First-principles data

Within SOGGA, Cs$_{2}$K$_{2}$ZnP$_{2}$ (R$\bar{3}$m) is found to have an average volume per atom of 36.8 A^3/atom.
Experimentally, NbIr3 (Pm-3m) has a volume of 14.75 Å³/atom (diffraction). NbIr$_{3}$ (P6$_{3}$/mmc) was studied in PBEsol, where its average volume per atom equals 14.6 A^3/atom.
PF3 (Ama2) (at 0.5 GPa) was studied in r²SCAN+D3(BJ) (remark: doubtful), where its average volume per atom equals 16.2 A^3/atom.
SbSeBr (P2$_{1}$/m) was studied in r²SCAN+D3(BJ)-ATM, where its average volume per atom equals 31.0 A^3/atom.
Within vdW-DF3-opt1, In$_{2}$PbGeI$_{4}$Br$_{2}$ (Cm) is found to have an average volume per atom of 36.2 A^3/atom.
GaAl$_{4}$N$_{5}$ (Immm) (at 3 GPa) was studied in PBEsol, where its average volume per atom equals 8.4 A^3/atom.
Within PBEsol, RuSi (R$\bar{3}$m) is found to have an average volume per atom of 12.3 A^3/atom.
Within MACE-MPA-0 (machine-learned potential), CaY2Zn2Au (I4mm) is found to have an average volume per atom of 23.6 A^3/atom.